{"compound": "anti-Ruddlesden-Popper Sr4Sb2O", "method": "MACE-MPA-0 (machine-learned potential)", "shear modulus (Hill average) [GPa]": 26.60, "Young's modulus (Hill average) [GPa]": 65.65, "elastic constant C11 [GPa]": 81.10, "elastic constant C12 [GPa]": 19.91, "elastic constant C13 [GPa]": 22.48, "elastic constant C33 [GPa]": 78.50}
{"compound": "TiBiO3", "space_group": "Pm-3m, cubic", "method": "PET-OMat-S (machine-learned potential)", "shear modulus (Hill average) [GPa]": 57.75, "Young's modulus (Hill average) [GPa]": 156.4, "elastic constant C11 [GPa]": 286.0, "elastic constant C12 [GPa]": 126.0, "elastic constant C44 [GPa]": 46.32, "Poisson's ratio (Hill average)": 0.355}
{"compound": "GaIn2N3", "space_group": "P-3m1", "method": "PET-OMAD-S (machine-learned potential)", "shear modulus (Hill average) [GPa]": 91.12, "Young's modulus (Hill average) [GPa]": 234.2, "elastic constant C11 [GPa]": 307.9, "elastic constant C12 [GPa]": 145.3, "elastic constant C13 [GPa]": 89.15, "elastic constant C33 [GPa]": 370.2}
{"compound": "MoMnNi2", "space_group": "Pmmm", "method": "MACE-MPA-0 (machine-learned potential)", "remark": "not the ground state", "shear modulus (Hill average) [GPa]": 87.31, "Young's modulus (Hill average) [GPa]": 224.1, "highest zone-centre vibration of the computed cell [cm⁻¹]": 238.7, "Poisson's ratio (Hill average)": 0.283, "longitudinal speed of sound in a polycrystal [km/s]": 5.682, "transverse speed of sound in a polycrystal [km/s]": 3.125}
{"compound": "Mg3ZnF8", "space_group": "Imm2", "method": "SevenNet-l3i5 (machine-learned potential)", "shear modulus (Hill average) [GPa]": 45.60, "Young's modulus (Hill average) [GPa]": 117.0, "highest zone-centre vibration of the computed cell [cm⁻¹]": 492.0, "energy relative to the Cmmm order [meV/atom]": 0.688}
{"compound": "anatase TiO2", "space_group": "I41/amd", "method": "MACE-MPA-0+D3(BJ) (machine-learned potential)", "shear modulus (Hill average) [GPa]": 54.64, "Young's modulus (Hill average) [GPa]": 148.9, "energy relative to the P3121 structure [meV/atom]": -126.6, "Poisson's ratio (Hill average)": 0.363, "longitudinal speed of sound in a polycrystal [km/s]": 8.158, "transverse speed of sound in a polycrystal [km/s]": 3.784, "experiment": "TiO2 (P42/mnm): longitudinal speed of sound = 9.26 km/s (Voigt-Reuss-Hill average of measured elastic constants); TiO2 (rutile, P42/mnm): shear modulus = 112.4 GPa (ultrasonic), Young's modulus = 290 GPa, Poisson's ratio = 0.27, transverse speed of sound = 5.15 km/s (polycrystal)"}
{"compound": "InBAsSb", "space_group": "Pm, monoclinic", "method": "SevenNet-0 (machine-learned potential)", "shear modulus (Hill average) [GPa]": 9.44, "Young's modulus (Hill average) [GPa]": 24.82, "Poisson's ratio (Hill average)": 0.314, "longitudinal speed of sound in a polycrystal [km/s]": 2.443, "transverse speed of sound in a polycrystal [km/s]": 1.271, "elastic Debye temperature [K]": 149.1}
{"compound": "HfZrTi2Si4", "space_group": "Pm", "method": "MACE-MPA-0 (machine-learned potential)", "shear modulus (Hill average) [GPa]": 95.30, "Young's modulus (Hill average) [GPa]": 237.3, "Poisson's ratio (Hill average)": 0.245, "longitudinal speed of sound in a polycrystal [km/s]": 6.782, "transverse speed of sound in a polycrystal [km/s]": 3.941, "elastic Debye temperature [K]": 514.9}
{"compound": "R8 Si", "method": "GFN1-xTB (tight binding)", "shear modulus (Hill average) [GPa]": 43.66, "Young's modulus (Hill average) [GPa]": 109.0, "elastic constant C11 [GPa]": 139.9, "elastic constant C12 [GPa]": 43.35, "elastic constant C13 [GPa]": 46.28, "elastic constant C33 [GPa]": 103.4, "experiment": "Si (Fd-3m): shear modulus = 68.9 GPa, Young's modulus = 162 GPa"}
{"compound": "ZrMoN2", "space_group": "P-3m1, trigonal", "method": "PET-OMat-S (machine-learned potential)", "shear modulus (Hill average) [GPa]": 148.6, "Young's modulus (Hill average) [GPa]": 373.9, "elastic constant C11 [GPa]": 392.6, "elastic constant C12 [GPa]": 118.6, "elastic constant C13 [GPa]": 214.0, "elastic constant C33 [GPa]": 514.5}
{"compound": "InGaN2", "space_group": "P-4m2", "method": "PET-OMat-S (machine-learned potential)", "shear modulus (Hill average) [GPa]": 76.15, "Young's modulus (Hill average) [GPa]": 193.5, "elastic constant C11 [GPa]": 261.7, "elastic constant C12 [GPa]": 46.75, "elastic constant C13 [GPa]": 109.6, "elastic constant C33 [GPa]": 208.1}
{"compound": "Sr2AlNbO6", "space_group": "P4/mmm, tetragonal", "method": "MACE-MPA-0 (machine-learned potential)", "shear modulus (Hill average) [GPa]": 97.29, "Young's modulus (Hill average) [GPa]": 242.2, "elastic constant C11 [GPa]": 316.9, "elastic constant C12 [GPa]": 94.00, "elastic constant C13 [GPa]": 95.07, "elastic constant C33 [GPa]": 235.2}
{"compound": "MgZnSc4O8", "space_group": "F-43m, cubic", "method": "rigid-ion Morse (force field)", "shear modulus (Hill average) [GPa]": 72.80, "Young's modulus (Hill average) [GPa]": 190.1, "elastic constant C11 [GPa]": 241.8, "elastic constant C12 [GPa]": 123.5, "elastic constant C44 [GPa]": 83.64}
{"compound": "VMoB4", "space_group": "Pmmm, orthorhombic", "method": "MACE-MPA-0 (machine-learned potential)", "shear modulus (Hill average) [GPa]": 228.4, "Young's modulus (Hill average) [GPa]": 556.6}
{"compound": "Sn5Si3", "space_group": "P-43m", "method": "r²SCAN", "shear modulus (Hill average) [GPa]": 36.23, "Young's modulus (Hill average) [GPa]": 89.62, "elastic constant C11 [GPa]": 91.99, "elastic constant C12 [GPa]": 39.13, "elastic constant C44 [GPa]": 44.75, "Poisson's ratio (Hill average)": 0.237}
{"compound": "zinc-blende Si0.5Ge0.5", "space_group": "F-43m, cubic", "method": "GFN1-xTB (tight binding)", "shear modulus (Hill average) [GPa]": 39.20, "Young's modulus (Hill average) [GPa]": 100.4, "elastic constant C11 [GPa]": 114.5, "elastic constant C12 [GPa]": 57.29, "elastic constant C44 [GPa]": 48.39}
{"compound": "Ti", "space_group": "Fm-3m", "method": "PET-OMat-S (machine-learned potential)", "shear modulus (Hill average) [GPa]": 35.24, "Young's modulus (Hill average) [GPa]": 93.11, "highest zone-centre vibration of the computed cell [cm⁻¹]": 190.2, "Poisson's ratio (Hill average)": 0.321, "longitudinal speed of sound in a polycrystal [km/s]": 5.384, "transverse speed of sound in a polycrystal [km/s]": 2.764, "experiment": "Ti (P63/mmc): Young's modulus = 107 GPa (>99% pure), Poisson's ratio = 0.31 (polycrystal, 298 K), longitudinal speed of sound = 6070 m/s (298 K), transverse speed of sound = 3.11 km/s (polycrystal, 293 K); Ti (α (hcp), P63/mmc): shear modulus = 42 GPa (polycrystal, 298 K)"}
{"compound": "NaAlGe", "space_group": "F-43m, cubic", "method": "r²SCAN", "shear modulus (Hill average) [GPa]": 36.84, "Young's modulus (Hill average) [GPa]": 89.01, "elastic constant C11 [GPa]": 114.3, "elastic constant C12 [GPa]": 19.09, "elastic constant C44 [GPa]": 31.00}
{"compound": "CuPt-ordered Ga0.5Al0.5As", "space_group": "R3m, rhombohedral", "method": "SevenNet-0 (machine-learned potential)", "shear modulus (Hill average) [GPa]": 30.12, "Young's modulus (Hill average) [GPa]": 77.94, "Poisson's ratio (Hill average)": 0.294, "Vickers hardness (empirical estimate) [GPa]": 4.548, "longitudinal speed of sound in a polycrystal [km/s]": 4.881, "transverse speed of sound in a polycrystal [km/s]": 2.638}
{"compound": "Li3Hg", "space_group": "Fm-3m, cubic", "method": "PET-OMat-S (machine-learned potential)", "shear modulus (Hill average) [GPa]": 7.99, "Young's modulus (Hill average) [GPa]": 21.65, "elastic constant C11 [GPa]": 27.15, "elastic constant C12 [GPa]": 23.77, "elastic constant C44 [GPa]": 19.27, "Poisson's ratio (Hill average)": 0.355}
{"compound": "γ-Y2Si2O7", "space_group": "P21/c", "method": "MACE-MPA-0 (machine-learned potential)", "shear modulus (Hill average) [GPa]": 60.14, "Young's modulus (Hill average) [GPa]": 155.7, "energy relative to the P21/m structure [meV/atom]": -10.23, "Poisson's ratio (Hill average)": 0.294, "longitudinal speed of sound in a polycrystal [km/s]": 7.250, "transverse speed of sound in a polycrystal [km/s]": 3.916, "experiment": "shear modulus = 61 GPa (γ, ceramic), Young's modulus = 155 GPa (γ, ceramic), Poisson's ratio = 0.27 (γ, ceramic)"}
{"compound": "Co3PtTe4", "space_group": "P2/m, monoclinic", "method": "MACE-MPA-0 (machine-learned potential)", "shear modulus (Hill average) [GPa]": 33.05, "Young's modulus (Hill average) [GPa]": 88.98, "Poisson's ratio (Hill average)": 0.346, "longitudinal speed of sound in a polycrystal [km/s]": 3.827, "transverse speed of sound in a polycrystal [km/s]": 1.856, "elastic Debye temperature [K]": 232.4}
{"compound": "Cs2TiF6", "space_group": "P-3m1, trigonal", "method": "r²SCAN", "shear modulus (Hill average) [GPa]": 12.86, "Young's modulus (Hill average) [GPa]": 33.29, "elastic constant C11 [GPa]": 50.10, "elastic constant C12 [GPa]": 22.29, "elastic constant C13 [GPa]": 17.74}
{"compound": "wurtzite GaAs", "method": "RPBE", "shear modulus (Hill average) [GPa]": 36.78, "Young's modulus (Hill average) [GPa]": 89.96, "elastic constant C11 [GPa]": 109.3, "elastic constant C12 [GPa]": 34.21, "elastic constant C13 [GPa]": 19.00, "elastic constant C33 [GPa]": 123.6, "experiment": "GaAs (F-43m): Young's modulus = 116 GPa; GaAs (phase not stated): shear modulus = 46.6 GPa (isotropic average)"}
{"compound": "HfSSe", "space_group": "P-3m1", "method": "PET-OMat-S+D3(BJ) (machine-learned potential)", "shear modulus (Hill average) [GPa]": 28.60, "Young's modulus (Hill average) [GPa]": 69.68, "elastic constant C11 [GPa]": 126.1, "elastic constant C12 [GPa]": 26.58, "elastic constant C13 [GPa]": 12.49, "elastic constant C33 [GPa]": 52.53}
{"compound": "CoRh4Al5", "space_group": "P4/m, tetragonal", "method": "PET-OMat-S (machine-learned potential)", "shear modulus (Hill average) [GPa]": 93.14, "Young's modulus (Hill average) [GPa]": 239.4, "elastic constant C11 [GPa]": 306.7, "elastic constant C12 [GPa]": 113.5, "elastic constant C13 [GPa]": 136.6, "elastic constant C33 [GPa]": 283.3}
{"compound": "rock-salt CrN", "space_group": "Fm-3m", "method": "MACE-MPA-0 (machine-learned potential)", "remark": "not the ground state", "shear modulus (Hill average) [GPa]": 37.58, "Young's modulus (Hill average) [GPa]": 103.8, "elastic constant C11 [GPa]": 320.2, "elastic constant C12 [GPa]": 58.19, "elastic constant C44 [GPa]": 10.42, "Poisson's ratio (Hill average)": 0.381, "experiment": "Young's modulus = 400 GPa (B1-NaCl); CrN (Fm-3m): C11 = 540 GPa (film, X-ray diffraction strain analysis of a polycrystalline coating), Poisson's ratio = 0.22 (film)"}
{"compound": "Ti2Ta2Ru5Ni", "space_group": "P4mm, tetragonal", "method": "PET-OMat-S (machine-learned potential)", "shear modulus (Hill average) [GPa]": 92.27, "Young's modulus (Hill average) [GPa]": 242.5, "elastic constant C11 [GPa]": 321.2, "elastic constant C12 [GPa]": 170.7, "elastic constant C13 [GPa]": 147.8, "elastic constant C33 [GPa]": 381.8}
{"compound": "ScSi3", "space_group": "Pm-3m, cubic", "system": "cell parameters taken from ScGa3", "method": "optB86b-vdW", "shear modulus (Hill average) [GPa]": 28.80, "Young's modulus (Hill average) [GPa]": 75.23, "elastic constant C11 [GPa]": 90.40, "elastic constant C12 [GPa]": 51.74, "elastic constant C44 [GPa]": 37.63, "Poisson's ratio (Hill average)": 0.306}
{"compound": "LuCo2GeSi", "space_group": "I4mm, tetragonal", "method": "MACE-MPA-0 (machine-learned potential)", "shear modulus (Hill average) [GPa]": 67.46, "Young's modulus (Hill average) [GPa]": 174.5, "elastic constant C11 [GPa]": 213.3, "elastic constant C12 [GPa]": 88.39, "elastic constant C13 [GPa]": 113.4, "elastic constant C33 [GPa]": 214.4}
{"compound": "ordered Al0.5In1.5O3", "space_group": "R3, rhombohedral", "method": "SevenNet-0+D3(BJ) (machine-learned potential)", "shear modulus (Hill average) [GPa]": 66.16, "Young's modulus (Hill average) [GPa]": 175.2, "elastic constant C11 [GPa]": 288.7, "elastic constant C12 [GPa]": 147.5, "elastic constant C13 [GPa]": 109.0, "elastic constant C33 [GPa]": 212.6}
{"compound": "wurtzite InSb", "method": "PW91", "remark": "doubtful", "shear modulus (Hill average) [GPa]": 18.29, "Young's modulus (Hill average) [GPa]": 47.11, "elastic constant C11 [GPa]": 63.01, "elastic constant C12 [GPa]": 28.52, "elastic constant C13 [GPa]": 18.94, "elastic constant C33 [GPa]": 75.01, "experiment": "InSb (F-43m): shear modulus = 22.1 GPa (isotropic average of measured elastic constants); InSb (zincblende, F-43m): Young's modulus = 61.9 GPa (isotropic polycrystal average)"}